| crystal | space group | case | expt. | functional | remark | result |
|---|---|---|---|---|---|---|
| KLiO | Cmce | - | - | r2SCAN+rVV10 | - | mass density 2.41 g cm⁻³; energy relative to competing phases 7 meV atom⁻¹; cohesive energy of the solid 3.40 eV per atom |
| triclinic Y8In7SbO24 | #2 | - | - | r2SCANh | - | computed band gap with SOC 2.58 eV; mass density 6.44 g cm⁻³; energy relative to competing phases 99 meV atom⁻¹ |
| orthorhombic intermetallic Ta2FeOsAl2(101) | #63 | - | - | r2SCAN | - | E_surf 2.4 J m-2 |
| triclinic CaHf15O31 (calcium hafnium oxide) | #1 | (1-31) facet | - | r2SCAN | - | E_surf 1.4 J m-2 |
| C54 TiGe2 | Fddd | (001) surface | - | LDA | - | E_surf 1.9 J m-2 |
| tetragonal ZnGa2GeAs4 | #121 | - | - | HSE06 | - | formation enthalpy -0.3 eV per atom |
| tetragonal GaB4As5 | #119 | - | - | r2SCAN+rVV10 | - | V/N 15 Å³ per atom |
| hexagonal W3MoSe2S6 | #194 | - | - | r2SCAN+rVV10 | - | V/N 19 Å³ per atom |
| monoclinic KNa3Sr2Te2I4 | #12 | - | - | r2SCAN+rVV10 | - | net spin moment 0.0 μ_B/atom |
| NaLiAl2O4 | P2/m | - | - | r2SCAN | - | modulus of elasticity in shear 106 GPa; modulus of elasticity 258 GPa |
| hexagonal Ba3GaN3 (barium gallium nitride) | #176 | neutral N vacancy defect (Vac_N) | - | r2SCAN | unsure | change in net magnetic moment per vacancy 0.00 μB |
| trigonal lithium strontium orthosilicate | #152 | - | - | r2SCAN | - | V/N 11 Å³ per atom |
| triclinic Bi7Ta3O18 (bismuth tantalum oxide) | #1 | - | - | r2SCAN | - | net spin moment 0.0 μ_B/atom |
| monoclinic Ba2Cu5Si2 (barium copper silicide) | #12 | - | - | r2SCAN | - | energy relative to competing phases 32 meV atom⁻¹; N(EF) 0.20 per eV per atom |
| monoclinic scandium niobate | #13 | - | band gap = 4.8 eV (monoclinic wolframite-type, powder, UV-vis diffuse reflectance) | HSE06 | - | computed E_gap 4.9 eV |
| hexagonal intermetallic HfAuIn | #186 | - | - | r2SCAN | - | V/N 21 Å³ per atom |
| rhombohedral Ba2SnB6O12 | #148 | - | - | r2SCAN | - | computed E_gap 3.7 eV |
| orthorhombic Sc2Co3Si4 (scandium cobalt silicide) | #64 | - | - | r2SCAN | - | mass density 5.31 g cm⁻³; energy relative to competing phases 44 meV atom⁻¹; cohesive energy of the solid 5.22 eV per atom; N(EF) 0.47 per eV per atom |
| GdBi10CrGe12Te36 | C2 | - | - | r2SCAN+rVV10 | the magnetic order is undecided | net spin moment 0.2 μ_B/atom |
| NaCl-type yttrium monohydride | - | - | - | r2SCAN | - | net spin moment 0.0 μ_B/atom |
| SrYSc4Ga2Si2S2 | Pmmn | - | - | PBEsol | - | mass density 4.26 g cm⁻³; energy relative to competing phases 19 meV atom⁻¹; N(EF) 0.50 per eV per atom |
| wolframite-type ScTaO4 | P2/c | - | - | HSE06 | - | computed minimum direct energy gap 5.83 eV; computed band gap with SOC 5.82 eV |
| rhombohedral Sr2La2Mg2TaSbO12(11-20) | #146 | - | - | r2SCAN | - | E_surf 1.4 J m-2 |
| cubic RhIrP (rhodium iridium phosphide) | #216 | - | - | r2SCAN | - | net spin moment 0.0 μ_B/atom |
| rhombohedral Gd3ErTi4O14 (gadolinium erbium titanium oxide) | #166 | - | - | r2SCAN | 4f moments left out; the magnetic order is undecided | net spin moment 0.3 μ_B/atom |
| rhombohedral KBaPdTaO6 | #160 | - | - | r2SCAN+rVV10 | - | mass density 6.99 g cm⁻³; energy relative to competing phases -3 meV atom⁻¹; cohesive energy of the solid 5.66 eV per atom |
| TlAl7P8S32 | P2 | - | - | HSE06+D3 | - | mass density 2.69 g cm⁻³ |
| LaBe2Ge2 | I4/mmm | (103) surface | - | r2SCAN | on (103), C next to Be, H to Be and Ge | r2SCAN activation energy for CH4 dissociation from the gas phase 1.38 eV; dissociation barrier of adsorbed CH4 (r2SCAN) 1.56 eV; energy of the CH4 dissociation transition state with the r2SCAN functional 1.38 eV |
| tetragonal Tl2VO4(AsO4) | #119 | - | - | r2SCAN+rVV10 | no self-trapped carrier was found | electron self-trapping energy 0.00 eV |
| Bi3O2S3 | I4/mmm | - | - | HSE06 | - | computed E_gap 0.9 eV |
| orthorhombic Li2S2O7 | #62 | - | - | r2SCAN | - | modulus of elasticity in shear 22 GPa; modulus of elasticity 55 GPa |
| orthorhombic Sc2WO6 (scandium tungsten oxide) | #60 | F interstitial (F_i) | - | the study of a defect (r2SCAN, against HSE06's band edges) | - | defect formation enthalpy at mid-gap EF under the growth conditions most favourable to the defect 2.03 eV; E_f(F_i) at EF = E_VBM + Eg/2 with μ_F at its elemental value -1.00 eV |